With r2SCAN meta-GGA, we obtain for ScZr₂In₃ (Cmmm, No. 65) an a-axis length of 4.460 angstrom, a lattice parameter b of 13.41 angstrom, a c lattice constant of 4.408 angstrom, a ρ of 7.202 g/cm3, a mean nearest-neighbour distance of 3.135 angstrom and a shortest interatomic contact of 3.135 angstrom.

With HSE06 hybrid DFT, we obtain for Mn₄Al₃GaGe₄ (I4mm, No. 107) an electronic DOS in a window of about ±0.4 eV centered on the Fermi energy of 0.279 states/eV per atom, an electron spin polarization in an energy window around EF of -13.82 % and a largest local spin magnetic moment μ_spin of 3.916 μ_B.

With r2SCAN+SOC, we obtain for La₂Au₃CuAl₄ (P-4m2, No. 115) a cell volume per atom of 20.2 A^3/atom.

Calculations on Sb on the Zr site (Sb_Zr) in 1T-ZrTe₂ (P-3m1, No. 164) (1 in every 9 substituted) with OFR2 (remark: doubtful: it includes the strain energy of another functional's geometry) yield a substitution energy E_sub of 3.10 eV.

Calculations on GaGe₂Sb (I-42d, No. 122) with PET-OMat-S (machine-learned potential) yield a cell volume per atom of 27.2 A^3/atom.

Calculations on SrCa₅Ga₄P₈ (C2, No. 5) with r2SCAN+D3(BJ) yield a direction-averaged hole mass mh (harmonic mean) of 0.332 m_0.

With PET-MAD-S 1.6 (machine-learned potential), we obtain for ScSe₅ (Cmcm, No. 63) (remark: doubtful: it includes the strain energy of another functional's geometry) a ΔEf of -0.69 eV per atom.

With optPBE-vdW, we obtain for the (11-20) face of W₄Mo₃ (R3m, No. 160) (film 11.1 angstroms in thickness) an electronic DOS in a window of about ±0.2 eV centered on the Fermi energy of 0.776 states/eV per atom.

Calculations on a neutral O vacancy defect (Vac_O) (site 3 of 4) in WTi₂IrO₈ (Cmm2, No. 35) (periodic cell with 24 atoms) with DFT (PBEsol) yield an electronic DOS in a window of about ±0.4 eV centered on the Fermi energy of 0.146 states/eV per atom.

Calculations on a neutral Ga vacancy defect (Vac_Ga) in ZrRuCoGa (F-43m, No. 216) (32 atoms per supercell, pure elements as reference) with rMS-RPBEl (remark: doubtful: it includes the strain energy of another functional's geometry) yield an energy of formation of 4.69 eV.

Calculations on a neutral Ag vacancy defect (Vac_Ag) in Pd₃AgZn (C2/m, No. 12) (30 atoms per supercell, pure elements as reference) with r2SCAN meta-GGA yield an energy of formation of 1.44 eV.

Calculations on the (001) face of SrCoGe₂O₆ (C2/c, No. 15) (film 10.5 angstroms in thickness) with HSE12 yield a valence band maximum below the vacuum level of 6.72 eV.

Calculations on Hg₂Be₃Se₃Te₂ (Cm, No. 8) with HSE06 hybrid DFT yield an E_onset (α = 10 μm⁻¹) of 2.626 eV, an optical reflectivity at a wavelength of 589 nm of 26.49 %, a refractive index at a wavelength of 589 nm of 3.104, an absorption index k at 589 nm of 0.214, a refractive index at a wavelength of 193 nm of 2.535 and an absorption index k at 193 nm of 2.031.

Calculations on the (010) face of YS₂ (C2/m, No. 12) (film 8.5 angstroms in thickness) with DFT-LDA yield a valence band maximum below the vacuum level of 5.13 eV.

With HISS, we obtain for the (110) surface of Sc2InAlN4 (P4mm) (6.7 Å film) a calculated E_gap of 2.61 eV.

Calculations on Ru on the Ga site (Ru_Ga) in zinc-blende GaN (F-43m, No. 216) (1 in every 16 substituted) with HSE06 hybrid DFT yield a total spin magnetic moment of the cell of 1 μ_B and a largest local spin magnetic moment μ_spin of 0.639 μ_B.

Calculations on a 2D slab of Nb₂Sn₃S₁₀ (C2/m, No. 12) (number of layers: 1) with r2SCAN+D3(BJ) yield a ΔEf of -0.73 eV per atom.

With HSE06 hybrid DFT, we obtain for Cl on the Te site (Cl_Te) (site 1 of 4) in HgZn₃Te₄ (Pm, No. 6) (1 in every 16 substituted) a calculated largest energy gap near the Fermi level of 1.229 eV and a calculated HOMO-LUMO energy gap ΔEHL of 0.000 eV.

Calculations on YInO₃ (P6₃cm, No. 185) with MACE-MPA-0 (machine-learned potential) yield a ΔEf of -2.73 eV per atom.

With HSE06 hybrid DFT, we obtain for a neutral C vacancy defect (Vac_C) (site 1 of 3) in GeSi₂C₂Sn (P1, No. 1) (24 atoms per supercell, pure elements as reference) (remark: doubtful: it includes the strain energy of another functional's geometry) an energy of formation of -0.99 eV.

Calculations on Ta on the Zn site (Ta_Zn) in ilmenite-type ZnSiO₃ (1 in every 8 substituted) with DFT (PBEsol) yield a total spin magnetic moment of the cell of 2.926 μ_B and a largest local spin magnetic moment μ_spin of 1.124 μ_B.

Calculations on a neutral W vacancy defect (Vac_W) (site 2 of 2) in TaW₃S₈ (Imm2, No. 44) (periodic cell with 24 atoms) with optB88-vdW yield an electronic DOS in a window of about ±0.4 eV centered on the Fermi energy of 0.230 states/eV per atom.

With PET-MAD-S 1.6 (machine-learned potential), we obtain for the (110) face of Ba₂LaAu (P4mm, No. 99) (film 11.1 angstroms in thickness) a surface energy γ of 0.43 J/m^2.

Calculations on a neutral Sr vacancy defect (Vac_Sr) in Sr₂CaPd₃Sb₄ (P-4m2, No. 115) (30 atoms per supercell, pure elements as reference) with r2SCAN+SOC (remark: doubtful: it includes the strain energy of another functional's geometry) yield an energy of formation of 3.47 eV.

Calculations on a 2D slab of BiBr₃ (P2₁/c, No. 14) (number of layers: 1) with optB88-vdW yield a valence band maximum below the vacuum level of 7.50 eV.

Calculations on chalcopyrite CuInS₂ with r2SCAN meta-GGA yield a cell volume per atom of 21.2 A^3/atom. In the lab, it shows a volume of 21.22 Å³/atom (diffraction).

With r2SCAN meta-GGA, we obtain for the (0001) surface of Rh2Cu2Zn3 (R-3m) (12.0 Å film) an electronic DOS in a window of about ±0.2 eV centered on the Fermi energy of 0.485 states/eV per atom.

Calculations on Nb₃PtS₈ (P-3m1, No. 164) with HSE06+D3(BJ) yield a cell volume per atom of 18.0 A^3/atom.

With r2SCAN+SOC, we obtain for a neutral Sc vacancy defect (Vac_Sc) (site 1 of 2) in Sc₃Pd₁₂Sb (P4/mmm, No. 123) (32 atoms per supercell, pure elements as reference) (remark: doubtful: it includes the strain energy of another functional's geometry) an energy of formation of 5.10 eV.

With PET-OMat-S (machine-learned potential), we obtain for In7Ag (P-6m2) a highest zone-center phonon frequency of the computed cell of 107.8 cm⁻¹.

Calculations on the (010) face of Cd₂HgSSe₂ (Cmc2₁, No. 36) (film 11.0 angstroms in thickness) with TASK yield a valence band maximum below the vacuum level of 5.86 eV.

With MACE-MPA-0 (machine-learned potential), we obtain for C on the N site (C_N) (site 3 of 6) in In₂Al₂N₃Sb (Pm, No. 6) (1 in every 12 substituted) a substitution energy E_sub of 2.11 eV.